With SevenNet-l3i5 (machine-learned potential), we obtain for Hf3Zr2C5 (space group No. 71) a formation enthalpy of -0.94 eV/atom.
Calculations on a (100)-oriented surface of copper indium diselenide (CuInSe2) (space group No. 31) (film 4.1 angstroms in thickness) with PBE yield a surface energy of 0.21 J/m2.
With MACE-MPA-0 (machine-learned potential), we obtain for a (010)-oriented surface of WGeSi (space group No. 42) (film 14.0 angstroms in thickness) a surface energy of 1.47 J/m2.
Calculations on TiVSiGe (space group Pm) (under -0.8% of biaxial strain in the (010) plane (on the ordered crystal's own axes)) with PBEsol yield an a-axis lattice constant of 2.778 Å, a b-axis lattice constant of 3.699 Å and a lattice constant c of 5.601 Å.
With r2SCAN+rVV10, we obtain for a neutral zirconium vacancy defect (Vac_Zr) in Ba2ZrTiO6 (space group No. 225) (40-atom supercell) (remark: doubtful: the moment doesn't fit the electron count, so bands are partly filled on this k-mesh) a total spin magnetic moment of the cell of 3.353 μB and a maximum local spin moment of 0.400 μB.
Calculations on a bismuth-on-tungsten substitution (Bi_W) (next to 2 Ta and 6 W) in Ta2W3Mo (space group No. 35) (doped with 16.7% bismuth) with r2SCAN yield a density of electronic states g(E) within roughly 0.4 eV on either side of the Fermi level of 0.611 states/eV per atom.
With HSEsol, we obtain for a (10-10)-oriented surface of Zn2SSe (space group No. 186) (film 3.4 angstroms in thickness) a valence band maximum below the vacuum level of 6.49 eV.
Calculations on neutral gallium on the aluminum site (Ga_Al) (site 2 of 2) in InGaAl2N4 (space group No. 17) (32-atom supercell) with PBE yield a calculated largest gap near E_F of 1.734 eV and a calculated electronic gap between occupied and empty levels of 1.734 eV.
Calculations on a (100)-oriented surface of WMoGe2Si2 (space group No. 12) (film 12.0 angstroms in thickness) with WC (remark: doubtful: it includes the strain energy of another functional's geometry) yield a surface energy of 2.06 J/m2.
Calculations on a neutral boron interstitial (B_i) in Mo2CuAl5 (space group No. 123) (32-atom cell, chemical potentials of the pure elements) with PET-MAD-S 1.6 (machine-learned potential) yield a formation energy E_f of 0.92 eV.
Calculations on InGa4As5 (space group No. 160) with PBEsol yield an a-axis lattice constant of 4.061 Å, a lattice constant c of 49.86 Å, a ρ_calc of 5.373 g cm⁻³, a ⟨d_NN⟩ of 2.464 Å and a minimum atomic pair distance r_min of 2.439 Å.
Calculations on a (10-10)-oriented surface of rubidium iron molybdate (RbFeMo2O8) (space group No. 164) (film 4.9 angstroms in thickness) with PET-OMat-S (machine-learned potential) yield a surface energy of 1.77 J/m2.
With rev-vdW-DF2, we obtain for CdCl2-type CoCl2 (space group R-3m) an a-axis lattice constant of 3.477 Å, a lattice constant c of 17.14 Å, a ρ_calc of 3.604 g cm⁻³, a ⟨d_NN⟩ of 2.415 Å and a mean interlayer d-spacing of 5.712 Å. In the lab, CoCl2 (R-3m) shows a = 3.553, c = 17.359 Å (diffraction) and a density of 3.36 g/cm³ (hexagonal, 298 K).
With PBEsol, we obtain for MnFe2Ni (space group No. 99) a mean atomic volume of 11.1 Å³ per atom.
With MACE-MPA-0 (machine-learned potential), we obtain for a neutral hydrogen interstitial (H_i) in niobium dioxide (NbO2) (space group No. 88) (supercell of 24 atoms, under oxygen-rich conditions) a formation energy E_f of 0.64 eV.
Calculations on scandium tantalate (ScTaO4) (space group No. 4) with PBEsol yield a ρ_calc of 7.424 g cm⁻³, a ⟨d_NN⟩ of 2.013 Å, an a-axis lattice constant of 4.999 Å, a b-axis lattice constant of 5.059 Å, a lattice constant c of 5.202 Å and a conventional unit cell angle β of 99.71 °.
With GW (G0W0@PBE), we obtain for Li4Br3Cl (space group No. 221) a calculated bandgap of 7.43 eV.
With optB86b-vdW, we obtain for a germanium-on-nitrogen substitution (Ge_N) in a sheet of boron nitride (BN) (site fraction 1/16) an electron affinity χ of 4.83 eV.
Calculations on a neutral germanium vacancy defect (Vac_Ge) (site 2 of 2) in Ge2BiSbTe5 (space group No. 160) (36-atom cell, chemical potentials of the pure elements) with SevenNet-l3i5 (machine-learned potential) (remark: doubtful: it includes the strain energy of another functional's geometry) yield a formation energy E_f of 0.37 eV.
With r2SCAN, we obtain for the (110) surface of TiTaC (space group Imma) (4.3 Å film) a density of electronic states g(E) within roughly 0.2 eV on either side of the Fermi level of 0.525 states/eV per atom.
Calculations on the (10-10) surface of CV2 (space group P-3m1) (12.4 Å film) with PBEsol yield a ⟨d_NN⟩ of 1.992 Å, a slab thickness between the outermost nuclei of 11.04 Å and a minimum atomic pair distance r_min of 1.945 Å.
Calculations on CsI3 (space group Pnma) with HSEsol yield a calculated electronic gap between occupied and empty levels of 2.716 eV.
Calculations on CuHg3S4 (space group No. 25) with PET-MAD-S 1.6 (machine-learned potential) yield a formation enthalpy of -0.21 eV/atom.
With HSE06@PBE, we obtain for a two-dimensional crystal of PbSnO2 (space group No. 99) (1 layer thick) a calculated minimum direct energy gap of 3.531 eV.